When pyrite-type CdSe2(2 1 0) (space group Pa-3) is calculated with r2SCAN+rVV10, the surface energy per unit area is 0.5 J m⁻². When Zn2AsN3 (space group Cmc21) is calculated with HSE06, the net magnetic moment μ is 0.0 Bohr magnetons per atom. We ran r2SCAN+rVV10 on MnPS3 (manganese thiophosphate) (space group C2/m) and found that its maximum magnetic moment on an individual atom is 4.33 μB, its μ_0M_s is 0.00 T and its energy advantage of parallel spin alignment over the best alternative arrangement is -59 meV per magnetic atom. Experimentally, it has an ordered moment of 4.43 μB (for Mn, by neutron diffraction). When GaLa3O6 (space group Cmc21) is calculated with DD-RSH-CAM with spin-orbit coupling, the theoretical energy gap is 6.8 eV. When Pt2Ni5(1 1 2) (space group C2/m) is calculated with r2SCAN, the surface energy per unit area is 1.9 J m⁻². We ran HSE06 on PtSnTe (space group Pca21) and found that its theoretical energy gap is 0.2 eV. We ran r2SCAN+rVV10 on InSb2Te4 (space group R-3m) and found that its surface energy of the most stable facet and termination is 0.17 J m⁻² and its Φ (lowest-energy face, lowest-energy termination) is 4.66 eV. We ran r2SCAN on the (010) surface of Cu8Au2Si (space group C2/m) and found that its surface energy per unit area is 1.5 J m⁻². When SnCdAg2Te3Se (space group Cm) is calculated with r2SCAN+rVV10, the bulk modulus is 45 GPa. We ran r2SCAN on LiGeAsTe (space group Pca21) and found that its ρ is 4.43 g cm⁻³, its E_hull (compound itself excluded from the hull) is 57 meV atom⁻¹ and its E_coh is 3.08 eV atom⁻¹. When the (10-10) surface of SmMgPt (space group P-62m) is calculated with r2SCAN, the work function is 3.0 eV. We ran RPBE on Pd13B2(1 1 0) (space group P-1) and found that its surface energy per unit area is 1.2 J m⁻².